formula  symmetry  case  lab value  functional  volume [Å^3/atom]
orthorhombic As₄CsFe₄Rb  Cmmm  (100) plane strained biaxially by -3.6%  -  GGA-PBE  20.4
L21 Co₂GeMn  -  -  -  GGA-PBEsol  11.3
Pd2Si  P-62m  -2% biaxial strain in the (0001) plane  unstrained Pd2Si (P-62m): volume = 13.94 Å³/atom (diffraction)  MACE-MPA-0 (machine-learned potential)  14.3
FeNi  Pm-3m  -  FeNi (P4/mmm): volume = 11.49 Å³/atom (diffraction)  EAM (force field)  11.6
Ta  Im-3m  -  volume = 18.01 Å³/atom (diffraction)  vdW-DF-cx  17.8
orthorhombic CN₄Ta₂W₃  Amm2  -  -  GGA-PBEsol  10.3
Ga2PSb  Ima2  -  -  GGA-PBE  25.2
cubic CdS  F-43m  (111) plane strained biaxially by -3%  unstrained CdS (F-43m): volume = 24.81 Å³/atom (diffraction)  TPSS  25.3